With DFT-PBE, we obtain for dicopper antimonide (P4/nmm) (+1.5% biaxial strain in the (001) plane, other dimensions held) a calculated E_gap of 0.00 eV. When unstrained Cu2Sb (P4/nmm) is measured, the band gap is 0 eV (a metal, no gap). Calculations on In2Al2P3Sb (Amm2) (Ima2 order) with HSE06@PBE yield a calculated E_gap of 1.24 eV.